Computed values

Q: What does PET-OMat-S (machine-learned potential) give for cubic HgCa₂Sb (Fm3̄m) (under biaxial strain of +2% in the (111) plane)?
A: The volume is 29.0 Å³/atom.

Q: What does MACE-MPA-0 (machine-learned potential) give for HfTaNbC3 (P3m1)?
A: The volume is 11.6 Å³/atom.

Q: What does PET-OMat-S (machine-learned potential) give for trigonal ordered InP₀.₅As₀.₅ (P3m1) (P3m1 configuration, 38% heteroatomic pairs)?
A: The volume is 28.0 Å³/atom.

Q: What does DFT (PBE) give for tetragonal Al₂TiLa₃O₉ (P4/mmm)?
A: The volume is 11.6 Å³/atom.

Task: estimate the DFT-LDA result for a freestanding sheet of Sn₂MgO₃ (uniaxial Δa/a_0 = +4% at fixed transverse dimensions, with a the shortest lattice vector).
Answer: calculated band gap 2.32 eV

Task: estimate the DFT (PBE) result for hexagonal Ni₃Mn₃SbP₂ (P6̄) (biaxially strained by +2.4% in the (0001) plane, cell otherwise fixed).
Answer: net moment 0.89 μB/atom

Task: estimate the DFT (PBE) result for rock-salt BaO (Fm-3m).
Answer: elastic constant C44 36.43 GPa
In experiments on it, the C44 is 34 GPa (NaCl structure).

Task: estimate the DFT (PBE) result for trigonal In₂NAs (P3m1) (under biaxial strain of +0.75% in the (0001) plane).
Answer: calculated band gap 0.00 eV

Task: estimate the r2SCAN meta-GGA result for orthorhombic ordered Ge₀.₂₅Si₀.₇₅ (Pmc2₁) (under +4.5% shear between [001] and [100]) (remark: without LO-TO splitting).
Answer: top optical phonon 496 cm-1
As measured, Ge0.25Si0.75 (diamond-type random alloy, Fd-3m) has a highest zone-centre phonon of 502 cm⁻¹ (film, 300 K, Raman scattering).

Task: estimate the DFT (PBEsol) result for Pt2NCl (P-4m2).
Answer: volume 15.0 Å³/atom

Q: What does DFT (PBEsol) give for trigonal ordered Mg₀.₅Zn₀.₅S₀.₅Se₀.₅ (P3m1)?
A: The calculated smallest direct gap is 1.917 eV.

Q: What does DFT (PBE) give for tetragonal Pb₂Ni₃Pt₃ (P4̄m2)?
A: The calculated band gap is 0.00 eV.

Q: What does GFN1-xTB (tight binding) give for SnSi3 (Pmma) (+3% uniaxial strain along [010])?
A: The energy relative to the unstrained cell is 5.828 meV/atom and the uniaxial stress, positive in tension is 2.458 GPa.

Task: estimate the r2SCAN meta-GGA result for orthorhombic ordered TiSi₀.₇₅Ge₀.₂₅ (Fmmm) (-1.2% [001] uniaxial strain).
Answer: density of states within about 0.2 eV of the Fermi level 0.547 states/eV per atom, energy relative to the unstrained cell 0.539 meV/atom and uniaxial stress, positive in tension -0.828 GPa

Q: What does SevenNet-0 (machine-learned potential) give for Pb2BiTaO6 (I4/m)?
A: The lowest optical phonon at the zone centre (negative if imaginary) is -121.9 cm⁻¹.

Q: What does r2SCAN meta-GGA give for orthorhombic CrMoO₆ (Amm2) (biaxially strained by +3.6% in the (001) plane, cell otherwise fixed)?
A: The calculated band gap is 1.52 eV.